Computed values

According to r2SCAN, CdZn2S3 (Cc) has a crystal density of 4.40 g/cm^3, an E_hull (compound itself excluded from the hull) of 10 meV per atom and a cohesive energy of 3.06 eV per atom. According to r2SCAN+rVV10, the (111) surface of monoclinic NO2 (P2_1/m) has a surface energy γ of 0.17 J/m^2. According to r2SCAN, hexagonal MoVN2 (P6_3/mmc) (without spin polarization) has a formation energy from the elements of -0.93 eV per atom. According to r2SCAN, the (11-21) surface of hexagonal Zn2Sc (P6_3/mmc) has a surface energy γ of 1.51 J/m^2. At the r2SCAN level, the (111) surface of tetragonal TcMo2B2 (P4/mbm) shows a WF of 4.89 eV. At the derived from the RPA on the volume (on r2SCAN's orbitals) level, monoclinic YLa3O6 (C2/m) shows a density (RPA) of 6.30 g/cm^3. At the r2SCAN+U level, NiGaO3 (P-1) shows a volume of 10.2 Å³ per atom. At the r2SCAN level, the (21-37) surface of Fe5Co2 (R-3m) shows a WF of 4.17 eV. At the HSE06 level, tetragonal CaCl2F8 (P4/mcc) shows a computed bandgap of 5.29 eV. At the r2SCAN level, Y4PdPt (Pmc21) shows a crystal density of 7.17 g/cm^3, an E_hull (compound itself excluded from the hull) of 2 meV per atom, a cohesive energy of 5.19 eV per atom and a total DOS at the Fermi energy of 0.99 per eV per atom. According to r2SCAN, the (210) surface of cubic AlRh2Li (Fm-3m) has a surface energy γ of 2.04 J/m^2. At the r2SCAN level, tetragonal CoCaC (P4_2/mmc) shows a magnetization M of 0.00 μ_B/atom. According to r2SCAN+rVV10, Bi2CoAlO6 (R3) has a crystal density of 9.14 g/cm^3 and a cohesive energy of 4.90 eV per atom. According to r2SCAN, orthorhombic Cr3TiEuAs5 (Pnma) has a formation energy from the elements of -0.71 eV per atom. According to r2SCAN, the (01-1) surface of triclinic Fe4NaN4 (P1) has a surface energy γ of 1.12 J/m^2. At the r2SCAN level, Be3P2 (I41/acd) shows a K0 of 96 GPa. According to r2SCANh, Mg2GeS4 (Pnma) has a computed direct band gap of 3.60 eV, a computed band gap with SOC of 3.48 eV, a crystal density of 2.89 g/cm^3 and an E_hull (compound itself excluded from the hull) of -38 meV per atom. According to r2SCAN+rVV10, monoclinic ZrHfFeS5 (C2/m) has a formation energy from the elements of -1.45 eV per atom. According to r2SCAN, orthorhombic GaPO4 (Cmmm) has a computed direct band gap of 3.15 eV. In experiments on GaPO4 (P3121), the band gap is 7.1 eV. At the r2SCAN level, monoclinic Au2Zn2O3 (P2_1/c) shows a formation energy from the elements of -0.94 eV per atom. According to r2SCAN+rVV10, tetragonal Cr3N2 (I4/mmm) has a volume of 9.9 Å³ per atom. At the r2SCAN+U level, triclinic NbNiAg3O5 (P1) shows a magnetization M of 0.00 μ_B/atom. At the DFT (HSE06) level, orthorhombic CuLa2O4 (Cmce) shows a HSE06 band gap before the G0W0 quasiparticle correction of 3.33 eV. At the r2SCAN level, the (20-23) surface of Y2ZrBi2Se (P63/mmc) (remark: perhaps lowered by a distortion) shows a surface energy γ of 0.90 J/m^2. According to r2SCAN+rVV10, Bi2GeS5 (P21/c) has a formation energy from the elements of -0.41 eV per atom. At the r2SCAN level, tetragonal Mn3NbC (P4/nmm) shows a formation energy from the elements of -0.25 eV per atom. At the r2SCAN level, cubic CuIrHf2 (Fm-3m) shows a magnetization M of 0.00 μ_B/atom. At the r2SCAN level, hexagonal Ga6ScLa2 (P-6m2) shows a crystal density of 6.22 g/cm^3, an E_hull (compound itself excluded from the hull) of 15 meV per atom, a cohesive energy of 3.95 eV per atom and a total DOS at the Fermi energy of 0.58 per eV per atom. According to HSE06, tetragonal CuSm2BaO5 (P4/mbm) (remark: 4f levels left out) has a computed bandgap of 3.77 eV. According to r2SCAN, monoclinic MoTa2N5 (P2/c) has a formation energy from the elements of -0.93 eV per atom. According to HSE06, orthorhombic V2K3O6 (Cmmm) has a computed direct band gap of 2.36 eV and a crystal density of 3.35 g/cm^3. At the r2SCAN level, WFeB (Pnma) shows a r2SCAN saturation magnetization μ_0M_s of 0.00 T.